## Pb3O6Se in P2_1/m
r2SCAN+rVV10 results
mass density: 7.87 g/cm3
formation energy with respect to competing phases: 6 meV/atom
cohesion energy: 4.09 eV/atom

## Cu2Li3P2 in R-3m
DFT (r2SCAN) results
lowest principal value of ρe-ph at 300 K from the r2SCAN functional: 7.29 micro-ohm cm
ratio of the largest to the smallest principal resistivity calculated with r2SCAN: 63.21
r2SCAN electron-phonon resistivity at 77 K in the Ziman approximation: 1.26 micro-ohm cm
phonon-limited temperature coefficient of resistivity α (r2SCAN, 300 K): 0.40 % per K
Drude momentum relaxation time at T = 300 K calculated with r²SCAN: 23.0 fs
r2SCAN plasma frequency: 4.43 eV

## NaSbO2 in Cc
DFT (r2SCAN) results
V/N: 15.7 A^3/atom

## Al6Au2Ba2Si3 in I4mm
DFT (r2SCAN) results
computed band gap Eg: 0.00 eV

## rhombohedral WS2
r2SCAN+rVV10 results
V/N: 18.1 A^3/atom
expt.: volume 17.74 Å³/atom (diffraction)

## cubic ZnLiSb
DFT (r2SCAN) results
remark: without LO-TO splitting
top zone-centre optical mode: 242 cm⁻¹

## chernovite (YAsO4)
DFT (r2SCAN) results
E_form: -2.62 eV/atom

## Yb2CdPb in P4/mmm
DFT (r2SCAN) results
V/N: 27.3 A^3/atom

## AuAlGeTe3 in R3m
r2SCAN+rVV10 results
V/N: 28.8 A^3/atom

## UBaO2Br5F in P1
DFT (r2SCAN) results
Raman scattering efficiency of the strongest peak above 50 cm⁻¹: 367.5 10⁻⁹ per cm and steradian
differential Raman cross-section per unit volume summed over all non-LO lines above 50 cm⁻¹: 3156.4 10⁻⁹ per cm and steradian
contribution of the strongest Raman mode to the total peak area above 50 cm⁻¹ (without longitudinal optical modes): 12 %
highest Γ-point phonon frequency without LO–TO splitting: 856 cm⁻¹

## TaO2(OCN) in P21
DFT (r2SCAN) results
E_form: -1.83 eV/atom

## Al2AgAsSe2 in I-4m2
r2SCAN+rVV10 results
V/N: 23.8 A^3/atom

## SnCrO2F in P4mm
r2SCAN+rVV10 results
mass density: 5.96 g/cm3
formation energy with respect to competing phases: 165 meV/atom
cohesion energy: 4.86 eV/atom

## KMg2Hg2 in I4/mmm
DFT-PBE results
mass density: 5.56 g/cm3
formation energy with respect to competing phases: 50 meV/atom
cohesion energy: 1.02 eV/atom
electronic density of states at the Fermi level N(EF): 0.53 per eV per atom

## LuTlLi2O4 in I-4m2
hybrid DFT (HSE06) results
computed smallest valence-to-conduction band separation at the same k-point: 2.64 eV

## IrYb in Pm-3m
DFT (r2SCAN) results
mass density: 16.04 g/cm3
formation energy with respect to competing phases: 65 meV/atom
cohesion energy: 5.20 eV/atom
electronic density of states at the Fermi level N(EF): 1.67 per eV per atom